Task: estimate the PET-MAD-S 1.6 (machine-learned potential) result for WMo2 (P-3m1) (-0.5% biaxial strain parallel to (0001)).
Answer: lowest zone-centre optic mode frequency (negative when imaginary) 159.3 1/cm

Task: estimate the r²SCAN result for Bi2O3 (Fdd2).
Answer: theoretical band gap E_g 2.46 eV
Experiment gives Bi2O3 (phase not stated) a band gap of 2.8 eV (n-type).

Q: What does SevenNet-0 (machine-learned potential) give for In6Se7 (P2_1/m)?
A: The lowest zone-centre optic mode frequency (negative when imaginary) is -28.09 1/cm.

Task: estimate the Stillinger-Weber (force field) result for Cd2Hg2S3Te (P3m1).
Answer: second-order elastic constant C44 23.74 GPa, Poisson's ratio (Voigt–Reuss–Hill average) 0.311, longitudinal wave velocity of the polycrystalline aggregate 3.762 km s⁻¹, polycrystalline transverse sound velocity 1.970 km s⁻¹ and Debye characteristic temperature from elastic data 218.8 K

Q: What does r²SCAN give for Ni (Fm-3m)?
A: The near-Fermi-level density of states (DOS, window half-width ≈ 0.2 eV) is 1.209 states/eV per atom, the avg. Fermi velocity v_F is 3.620 10⁵ m/s, the spin polarisation of the electronic states near the Fermi level is -76.68 % and the max. atomic spin moment m_s is 0.818 μB.
Experiment gives it an ordered moment of 0.62 μB (for Ni, neutron scattering).

Q: What does PBEsol give for a freestanding sheet of HfVTe4?
A: The ΔH_f is -0.49 eV/atom.

Q: What does PW91 give for FeS (F-43m) (remark: doubtful: it includes the strain energy of another functional's geometry)?
A: The ΔH_f is -0.32 eV/atom.
In experiments on FeS (phase not stated), the formation enthalpy is -95.06 kJ/mol (298 K).

Q: What does PBEsol give for cubic perovskite BaZrO3 (using the SrZrO3 cell parameters)?
A: The bulk elastic modulus is 194 GPa.

Q: What does AM05 give for a freestanding sheet of RuFeCl6?
A: The magnetic moment is 0.73 μB/atom.

Q: What does r²SCAN give for TaW4CN4 (P-6m2) (remark: doubtful: it includes the strain energy of another functional's geometry)?
A: The ΔH_f is -0.45 eV/atom.

Q: What does PBEsol give for PtPdGeSi (Pm) (under uniaxial strain of -2% in the [100] direction)?
A: The a-axis length is 5.563 Å, the unit-cell parameter b is 3.602 Å, the c is 6.099 Å, the mass per unit volume is 10.93 g/cm³, the average nearest-neighbour interatomic distance is 2.448 Å and the smallest first-neighbour distance of silicon is 2.398 Å.

Task: estimate the PBE result for Ca3NSb (Pm-3m) (using the Ca3NBi cell parameters).
Answer: harmonic average of the effective mass of holes over crystal directions 0.141 m_e

Q: What does PET-OMat-S+D3(BJ) (machine-learned potential) give for BiSb3Se2Te4 (R3m) (remark: without LO-TO splitting)?
A: The highest optical phonon frequency at Γ is 175 1/cm.

Task: estimate the PBE result for CdIn2GeO6 (P-6m2) (at 8 gigapascals).
Answer: a-axis length 3.490 Å, c 12.17 Å, mass per unit volume 6.606 g/cm³, average nearest-neighbour interatomic distance 1.990 Å, smallest first-neighbour distance of cadmium 2.015 Å and longest Cd–neighbour distance in the first coordination sphere 2.015 Å

Q: What does r²SCAN give for a freestanding sheet of NbS2 (in-plane strain: -3%, biaxial)?
A: The work function Φ is 5.44 eV.

Task: estimate the MACE-MPA-0 (machine-learned potential) result for In2CO (P4/mmm) (-2% biaxial strain parallel to (001)).
Answer: volume 13.4 A^3/atom